First-principles data

## layered hexagonal (held flat) ZnO with S on 8.33% of the anion sites, unstrained Zn48O44S4 supercell
LDA results
remark: not checked against measurements
lattice constant a: 3.404 Å
lattice constant c: 4.564 Å

## La/H co-substituted polar orthorhombic HfO2, La at 3.12% of the cation sublattice and H at 1.56% of the anion sublattice, σ = 0, single SQS configuration, Hf31LaO63H
LDA results
remark: not checked against measurements
lattice constant a: 5.192 Å
lattice constant b: 4.995 Å
lattice constant c: 5.015 Å

## Mg-Ge codoped zincblende AlN with 12.5% and 12.5% of the cations replaced, respectively, σ = 0, single SQS configuration, Al36Mg6Ge6N48
LDA results
remark: not checked against measurements
lattice constant a: 4.386 Å

## perovskite-type BaTiO3 with 1 Mg on the Ti sublattice and 1 vacancy on the O sublattice per 8 formula units, lowest-energy config. found, stress = 0, SG Cm, pseudocubic a ≤ b ≤ c
GGA-PBEsol results
remark: not checked against measurements
lattice constant a: 3.977 Å
lattice constant b: 3.977 Å
lattice constant c: 4.031 Å
volume per formula unit: 63.77 Å³
mean bond angle at the anions that join octahedra: 172.6 degrees
largest deviation of a cell angle from 90°: 0.1 degrees

## perovskite CaTiO3 with 2 Ca replaced by Pb in a supercell of 8 formula units, one quasi-random supercell, stress: none, space group: P42mc, pseudocubic axes: a ≤ b ≤ c
LDA results
remark: not checked against measurements
lattice constant a: 3.795 Å
lattice constant b: 3.795 Å
lattice constant c: 3.843 Å
volume per formula unit: 55.34 Å³

## WNi4 in I4/m, tetragonal
RPBE results
lattice constant a: 5.7874 Å
lattice constant c: 3.5836 Å
experimental value: a = 5.73, c = 3.55 Å (body-centred tetragonal)

## (Mg, Ti) co-doped layered hexagonal AlN with 8.33% Mg and 8.33% Ti on the cation sites, layers held flat, epitaxially strained to the (0001) plane of the wurtzite phase at +1% biaxial strain, single Al40Mg4Ti4N48 SQS
r²SCAN results
remark: not checked against measurements
lattice constant a: 3.182 Å
lattice constant c: 4.367 Å

## zinc-blende Zn0.67Mg0.33O doped with 8.33% Li on the cation sublattice and compensated by 4.17% vacancies on the O sublattice, σ = 0, single SQS configuration, Zn28Mg16Li4O46
LDA results
remark: not checked against measurements
lattice constant a: 4.504 Å

## Cr-doped wurtzite GaN with Cr on 25% of cation sites, σ = 0, single SQS configuration, Ga36Cr12N48
r²SCAN results
remark: not checked against measurements
lattice constant a: 3.199 Å
lattice constant c: 5.167 Å

## (Ca, Zr) co-doped layered hexagonal AlN with 16.7% Ca and 16.7% Zr on the cation sites, layers held flat, epitaxially strained to the (0001) plane of the wurtzite phase at -1% biaxial strain, single Al32Ca8Zr8N48 SQS
LDA results
remark: not checked against measurements
lattice constant a: 3.252 Å
lattice constant c: 4.626 Å

## Ruddlesden-Popper phase Ca5Sn4O13, Cmc2_1 (No. 36), relaxed to zero stress, a ≤ b along the ideal RP parent axes
r²SCAN+rVV10 results
lattice constant a: 3.963 Å
lattice constant b: 3.963 Å
lattice constant c: 35.378 Å
volume per formula unit: 277.72 Å³

## CoAl in Pm-3m, cubic, at a constant hydrostatic pressure of 4 GPa
GGA-PBEsol results
lattice constant a: 2.805 Å
experimental value: CoAl (β, Pm-3m) at ambient pressure: a = 2.854 Å

## polar orthorhombic (Pca21) Hf0.25Zr0.75O2 with Mg on 3.12% of the cation sites and compensating vacancies on 1.56% of the O sites, stress-free, one quasi-random Zr24Hf7MgO63 cell
HSE results
remark: not checked against measurements
lattice constant a: 5.255 Å
lattice constant b: 5.050 Å
lattice constant c: 5.088 Å

## (Ga, Gd) co-doped layered hexagonal AlN with 8.33% Ga and 8.33% Gd on the cation sites, layers held flat, σ = 0, single SQS configuration, Al40Ga4Gd4N48
r²SCAN results
remark: not checked against measurements
lattice constant a: 3.362 Å
lattice constant c: 4.305 Å

## Mg-doped wurtzite ZnS with Mg on 33.3% of cation sites, σ = 0, single SQS configuration, Zn32Mg16S48
r²SCAN+rVV10 results
remark: not checked against measurements
lattice constant a: 3.864 Å
lattice constant c: 6.305 Å

## (Li, Si) co-doped layered hexagonal GaN with 2.08% Li and 4.17% Si on the cation sites, layers held flat, σ = 0, single SQS configuration, Ga45Si2LiN48
r²SCAN results
remark: not checked against measurements
lattice constant a: 3.292 Å
lattice constant c: 4.718 Å

## (Mg, W) co-doped layered hexagonal GaN with 25% Mg and 8.33% W on the cation sites, layers held flat, σ = 0, single SQS configuration, Ga32Mg12W4N48
LDA results
remark: not checked against measurements
lattice constant a: 3.376 Å
lattice constant c: 4.525 Å

## CaNiIn4 in Cmcm, orthorhombic
GGA-PBEsol results
lattice constant a: 4.3713 Å
lattice constant b: 16.528 Å
lattice constant c: 7.2557 Å
experimental value: a = 4.401, b = 16.549, c = 7.294 Å (diffraction, on the paper's own axes)

## polar Pca2₁ phase of ZrO2 with 6.25 cat.% Ca and 6.25 cat.% Mo, σ = 0, single SQS configuration, Zr28Ca2Mo2O64
r²SCAN+rVV10 results
remark: not checked against measurements
lattice constant a: 5.275 Å
lattice constant b: 5.067 Å
lattice constant c: 5.093 Å

## (Mg, Si) co-doped layered hexagonal AlN with 16.7% Mg and 16.7% Si on the cation sites, layers held flat, epitaxially strained to the (0001) plane of the wurtzite phase at 0% biaxial strain, single Al32Mg8Si8N48 SQS
r²SCAN results
remark: not checked against measurements
lattice constant a: 3.120 Å
lattice constant c: 4.467 Å

## Na-Y codoped zincblende ZnO with 8.33% and 8.33% of the cations replaced, respectively, σ = 0, single SQS configuration, Zn40Na4Y4O48
GGA-PBEsol results
remark: not checked against measurements
lattice constant a: 4.629 Å

## wurtzite Al0.67Sc0.33N with Hf on 8.33% of the cation sites and C on 8.33% of the anion sites, stress-free, one quasi-random Al28Sc16Hf4C4N44 cell
HSE results
remark: not checked against measurements
lattice constant a: 3.342 Å
lattice constant c: 4.925 Å

## silicon-doped, cation-deficient Al0.75Sc0.25N, hexagonal BN-like polymorph with planarity enforced, 6.25% dopant and 2.08% compensating vacancies on cation sites, epitaxially strained to the (0001) plane of the wurtzite phase at 0% biaxial strain, single Al32Sc12Si3N48 SQS
GGA-PBEsol results
remark: not checked against measurements
lattice constant a: 3.218 Å
lattice constant c: 4.473 Å

## zinc blende AlN with Mg on 6.25% of the cation sites and compensating vacancies on 2.08% of the N sites, stress-free, one quasi-random Al45Mg3N47 cell
GGA-PBEsol results
remark: not checked against measurements
lattice constant a: 4.404 Å